Computed values

Within HISS, Ca2NiN2 (C2/m) is found to have a volume of 15.2 Å³/atom. In experiments on Ca2NiN2 (I4/mmm), the volume is 15.56 Å³/atom (297 K, diffraction).
orthorhombic ZnSc₃O (Cmcm) was studied in DFT (PBEsol), where its volume equals 16.1 Å³/atom.
cubic NiTi₄InSe₈ (F4̄3m) was studied in DFT (PBEsol), where its volume equals 21.0 Å³/atom.
Within SOGGA, trigonal Ga₂Pd₄Mg₃ (P3̄m1) (+2.4% biaxial strain in the (0001) plane) is found to have a volume of 15.6 Å³/atom.
Within GAM, Al6C3N2 (R-3m) (-1% uniaxial strain along [1-100]) is found to have a volume of 11.2 Å³/atom. When unstrained Al6C3N2 (R-3m) is measured, the volume is 11.08 Å³/atom (diffraction).
BaCu2O2 (I41/amd) was studied in rigid-ion Morse (force field) (remark: doubtful: it relaxed to a cell whose proportions differ from the given one's by over 8%), where its volume equals 16.0 Å³/atom. Experimentally, it has a volume of 16.48 Å³/atom (diffraction).
orthorhombic Mo₃ZrS₈ (Imm2) (+1% biaxial strain in the (010) plane) was studied in GFN1-xTB (tight binding) (remark: doubtful: it relaxed to a cell whose proportions differ from the given one's by over 8%), where its volume equals 19.0 Å³/atom.
Within r2SCAN meta-GGA, monoclinic Bi₄In₂Ba₃ (C2/m) (+0.5% uniaxial strain along [001]) is found to have a volume of 39.2 Å³/atom.
Within optB88-vdW, rhombohedral Sb₂Se₂Te (R3̄m) (at 1 GPa) is found to have a volume of 28.8 Å³/atom. In the lab, Sb2Se2Te (R3m) at ambient pressure shows a volume of 28.79 Å³/atom (diffraction).
orthorhombic SnInCuS₄ (Imma) was studied in DFT (PBEsol), where its volume equals 20.4 Å³/atom.
Within r2SCAN meta-GGA, cubic NiCaO₃ (Pm3̄m) is found to have a volume of 10.3 Å³/atom.
Within SevenNet-l3i5 (machine-learned potential), Cu3AgGa2Al2Te8 (C2) is found to have a volume of 28.9 Å³/atom.